Computed values

crystal; symmetry; system; method; remark; result; observed
wurtzite gallium mononitride; P6_3mc; +2.4% uniaxial strain parallel to [1-100]; DFT (PBE); without LO-TO splitting; highest optical phonon frequency at Γ 670 1/cm; unstrained GaN (P63mc): highest zone-centre phonon 692 cm⁻¹ (300 K, inelastic x-ray scattering)
cubic intermetallic MnPdAgIn; F-43m; -; DFT (PBEsol); -; "D(EF) 0.477 states/eV per atom; mean Fermi speed 6.570 10⁵ m/s; spin polarization near EF -31.23 %; maximum local spin moment 3.863 μ_B"; -
rhombohedral MnSb2FeO6; R3; -; DFT (PBE); -; calculated band gap 0.00 eV; -
tetragonal ordered ZnS0.5Se0.5; P-4m2; P-4m2 site ordering, fraction of unlike pairs = 67%; Stillinger-Weber (force field); -; V/N 21.5 Å^3/atom; -
rock-salt SnSb; Fm-3m; +1% uniaxial strain along [001], other dimensions held; r2SCAN meta-GGA; -; "average nearest-neighbor distance 3.070 Å; shortest bond length from Sb to its first coordination sphere 3.070 Å; distance from antimony to the furthest atom in its first coordination sphere 3.100 Å"; -
Zr2Si; I4/mcm; +3% biaxial strain in the (001) plane; DFT (PBEsol); -; perpendicular strain ε⊥ along the (001) normal -1.760 %; -
tetragonal NbAs (niobium monoarsenide); I4_1md; -; DFT (PBE); -; V/N 17.9 Å^3/atom; volume 17.39 Å³/atom (diffraction)
monoclinic GeSi3C3Sn; Cm; +3% uniaxial strain parallel to [100]; DFT (PBEsol); -; V/N 14.1 Å^3/atom; -
cubic intermetallic Al3Ag; Pm-3m; -; EAM (force field); -; V/N 16.7 Å^3/atom; -
tetragonal ordered AlP0.5As0.5; P-4m2; fixed Ga2PAs cell; RPBE; -; lowest zone-center optical phonon frequency (negative if imaginary) 126.9 1/cm; -
ferroelectric lithium metaniobate; -; +0.8% uniaxial strain parallel to [11-20]; HSE06 hybrid DFT; -; calculated band gap 4.87 eV; unstrained LiNbO3 (R3c): band gap 4.09 eV (UV absorption edge)
chalcopyrite MgSnAs2; I-42d; -; HSE06@PBE; -; calculated band gap 1.16 eV; -